Calculated properties

| Formula | Symmetry | System | experiment | Theory | Remark | Result |
|---|---|---|---|---|---|---|
| RbLiSnCl6 | P312 | (11-20) surface, 13.0 Å film | - | HSE12 | - | ionization energy 7.73 eV |
| Bi₂OS₂ | Ibam | As substituting for Bi, 1 in 12 | undoped Bi2OS2 (tetragonal layered, CeOBiS2 type, P4/nmm): band gap 0.99 eV (powder, diffuse reflectance) | HSE | doubtful: the cells may differ in a second way, such as a distortion that only some of them made, so their differences needn't come from the stated change | calculated widest gap near the Fermi level 2.361 eV; calculated gap between filled and empty levels 2.361 eV |
| LiPF₆ | Fm3̄m | - | - | HSE | - | volume 12.2 Å³/atom |
| AgCu8 | R-3 | (10-11) surface, 11.3 Å film | - | HSE | - | work function 4.15 eV |
| Cu₆InSn (112̄0) surface | P6̄m2 | 13.6 Å film | - | HSE | - | work function 4.27 eV |
| Zr₃O | P6₃22 | - | - | BEEF-vdW | doubtful: it includes the strain energy of another functional's geometry | energy of formation -1.39 eV/atom |
| IrCo₃Ni | Cm | - | - | GAM | - | density of states within about 0.4 eV of the Fermi level 1.221 states/eV per atom; spin polarisation near the Fermi level -64.08 %; largest spin moment on one atom 1.953 μB |
| Ba₃CaMg (001) surface | Cmcm | 6.2 Å film | - | HSE | doubtful: it includes the strain energy of another functional's geometry | surface energy 0.30 J/m2 |
| Hf₃Zr₄N₇ | R3 | P substituting for N (site 2 of 3), 1 in 14 | - | SCAN | doubtful: it includes the strain energy of another functional's geometry | substitution energy 3.43 eV |
| ordered In₀.₈Ga₀.₂P₀.₂Sb₀.₈ | Cm | - | - | PET-OMat-S+D3(BJ) (machine-learned potential) | - | lowest optical phonon at the zone centre (negative if imaginary) 31.47 cm⁻¹ |
| V₁₂NiSi₃ | Pmmm | - | - | GGA-PBEsol | - | density of states within about 0.4 eV of the Fermi level 1.176 states/eV per atom |
| ordered Ga₂Se₁.₅Te₁.₅ | Cm | - | - | WC | - | calculated band gap 0.59 eV |
| InCrBF₆ | P1 | - | - | r²SCAN | - | lattice constant a 4.808 Å; lattice constant b 5.526 Å; lattice constant c 5.888 Å |
| La2Pt4CuSi3 | C222 | In substituting for Si (5-fold site), 1 in 9 | - | GGA-PBEsol | - | substitution energy 0.95 eV |
| pyrite-type LiO₂ (001) surface | - | 9.6 Å film | - | r²SCAN | - | calculated band gap 0.37 eV |
| Sc₆PtCu₅ (010) surface | Cmmm | 13.6 Å film | - | WC | - | work function 2.85 eV |
| Fr2NaInF6 | Fm-3m | - | - | GGA-PBEsol | - | bulk modulus 36 GPa |
| K₂CuIrH₆ (112̄0) surface | P3̄m1 | 5.6 Å film | - | vdW-DF3-opt1 | - | electron affinity 1.91 eV |
| Sc3ZnAl3Si2 | P-62m | - | - | TASK | - | density of states within about 0.4 eV of the Fermi level 0.404 states/eV per atom |
| SrMgAgZn (112̄0) surface | R3m | 9.3 Å film | - | GGA-PBEsol | - | density of states within about 0.2 eV of the Fermi level 0.711 states/eV per atom |
| Ca₂YGa₆ | - | thin film exposing the (101̄0) face, about 13 Å thick ({11-20} on the underlying hexagonal axes) | - | HSE12s+SOC | - | calculated band gap 0.00 eV |
| W₅Mo₄ (100) surface | C2/m | 18.9 Å film | - | r²SCAN | - | surface energy 4.11 J/m2 |
| SnGe₂ | C2/m | - | - | r²SCAN | - | volume 26.7 Å³/atom |
| SrS3 | Aea2 | (010) surface, 4.0 Å film | - | HSE | - | ionization energy 5.24 eV |
| Pt₄Ni₃Al₂ | C2/m | Pd substituting for Pt (next to 4 Al, 4 Ni and 4 Pt), 1 in 16 | - | mBEEF | doubtful: it includes the strain energy of another functional's geometry | substitution energy 0.19 eV |
| In2GaAlAs4 | R3m | neutral Al-on-In antisite (site 1 of 2), 32-atom cell | - | LAK | - | calculated widest gap near the Fermi level 0.882 eV; calculated gap between filled and empty levels 0.882 eV |
| C14 TaCo₂ | - | Zr substituting for Co (site 1 of 2), 1 in 24 | - | r2SCAN+rVV10 | - | density of states within about 0.4 eV of the Fermi level 1.204 states/eV per atom; spin polarisation near the Fermi level -17.63 %; net spin moment of the cell 33.82 μB; largest spin moment on one atom 1.716 μB |
| LaPSe | Pnma | - | - | HSE | - | energy of formation -1.75 eV/atom |
| β-CoGa | - | Re substituting for Co, 1 in 16 | - | MS2 | doubtful: it includes the strain energy of another functional's geometry | substitution energy 1.14 eV |
| LaY₂RhPd₂Sn₃ | Amm2 | - | - | PET-OMat-S (machine-learned potential) | - | energy of formation -0.93 eV/atom |
| full-Heusler MnCo₂Al | - | Pt substituting for Co, 1 in 16 | - | rVV10 | - | density of states within about 0.4 eV of the Fermi level 0.546 states/eV per atom; spin polarisation near the Fermi level 76.62 %; net spin moment of the cell 33 μB; largest spin moment on one atom 2.625 μB |
| LiGaSi (110) surface | F4̄3m | 4.1 Å film | - | r²SCAN | - | ionization energy 3.35 eV |